DFT results

SrPdP (space group I41md); DFT-r2SCAN; mean atomic volume 21.7 Å3/atom
ZnTeO$_{3}$ (space group Pnma); MACE-MPA-0 (machine-learned potential); mean atomic volume 12.6 Å3/atom [experimental value: ZnTeO3 (Pbca): volume = 14.46 Å³/atom (diffraction)]
CoV$_{2}$Se$_{4}$ (space group C2/m); MACE-MPA-0 (machine-learned potential); mean atomic volume 17.4 Å3/atom
TiVO4 (space group P21/m); DFT-r2SCAN; mean atomic volume 15.7 Å3/atom